Simulation summary

quaternary Heusler MnRhCoSn [F-43m] by r²SCAN => volume 14.4 Å³ per atom
CdZn3Se2Te2 [R3m] by r²SCAN => volume 27.1 Å³ per atom
MgLaPd4In2 [R-3m] by GGA-PBEsol => volume 19.0 Å³ per atom
Y2IrNi [Amm2] by GGA-PBEsol => volume 20.2 Å³ per atom
CdHg4SeS4 [P1] by r²SCAN => volume 26.7 Å³ per atom
Ti6Ru4CuRh [I4/mmm] by GGA-PBEsol => volume 14.1 Å³ per atom
ScCr2W3 [Cm] by r2SCAN+rVV10 => volume 14.9 Å³ per atom
V3Te2 [I4/mmm] by r2SCAN+D3(BJ) => volume 18.9 Å³ per atom
Na3Ba2SrAsSb2 [Amm2] by MS0 => volume 32.8 Å³ per atom
Ru4Co3Au2 [Fmm2] by HSEsol (remark: not the ground state; doubtful: it relaxed to a cell whose proportions differ from the given one's by over 8%) => volume 13.8 Å³ per atom
Zr6PtPd [I4/mmm] by r²SCAN => volume 20.7 Å³ per atom
TiCuAg3Al [Amm2] by GGA-PBEsol => volume 15.3 Å³ per atom
GdLa2O3 [P-3m1] by r²SCAN => volume 16.2 Å³ per atom
Nb2WGe2 [P4/mbm] by MACE-MPA-0 (machine-learned potential) => volume 16.0 Å³ per atom
Y3Zn2Ga [C2/m] by GGA-PBEsol => volume 21.9 Å³ per atom
SnSi3C2Ge2 [Fmm2] by GFN1-xTB (tight binding) (remark: doubtful: it relaxed to a cell whose proportions differ from the given one's by over 8%) => volume 16.5 Å³ per atom
VW4Si3 [I4/mcm] by r2SCAN+SOC => volume 13.9 Å³ per atom
Ta5W3 [R32] by r²SCAN => volume 17.6 Å³ per atom
SrSiH6 [R-3m] by revM06 => volume 10.0 Å³ per atom
Mn5FeC2 [Pmn21] by MACE-MPA-0 (machine-learned potential) => volume 9.1 Å³ per atom
YNi4Sb2 [P42/mnm] by GGA-PBEsol => volume 15.7 Å³ per atom
Mg3SiGe [Pmc21] by GGA-PBEsol => volume 19.3 Å³ per atom
Nb4GaGe [P4/mcc] by r²SCAN => volume 17.0 Å³ per atom
HfZr7V6Fe6W4 [R3m] by GGA-PBEsol => volume 15.5 Å³ per atom
distrontium iridium tetroxide [I4/mmm] by r²SCAN => volume 14.0 Å³ per atom [measured: Sr2IrO4 (I41/acd): volume 13.89 Å³/atom (diffraction)]
Ag3Cu2Pt2 [Fmmm] by r²SCAN => volume 15.0 Å³ per atom
Ag3Pd2Sn [C2] by r2SCAN+SOC => volume 17.1 Å³ per atom
Ga6S6TeSe2 [C2/m] by rev-vdW-DF2 => volume 20.5 Å³ per atom
ullmannite-type IrBiTe by PET-OMAD-S (machine-learned potential) => volume 23.2 Å³ per atom
calcium hydride iodide [P4/nmm] by r2SCAN+D3(BJ) => volume 23.4 Å³ per atom [measured: volume 24.70 Å³/atom (diffraction)]
GdFeC2 [Amm2] by r²SCAN (remark: doubtful) => volume 12.6 Å³ per atom
YFe2AsP [Fmm2] by HSE06 => volume 14.3 Å³ per atom